In2GaAlN4 [Pc] was studied in PBE, where its volume equals 13.5 Å³ per atom.
Zn₂HfSnO₆ [R3, no. 146] was studied in MACE-MPA-0+D3(BJ) (machine-learned potential), where its volume equals 11.6 Å³ per atom.
Within PET-MAD-S 1.6 (machine-learned potential), PtSi [P63/mmc] is found to have a volume of 15.8 Å³ per atom. Experiment gives PtSi (Pnma) a volume of 14.79 Å³/atom (diffraction).
Within PBEsol, bcc tantalum metal (biaxially strained by +1.5% in the (110) plane) is found to have a volume of 17.9 Å³ per atom. As measured, unstrained Ta (Im-3m) has a volume of 18.06 Å³/atom (diffraction).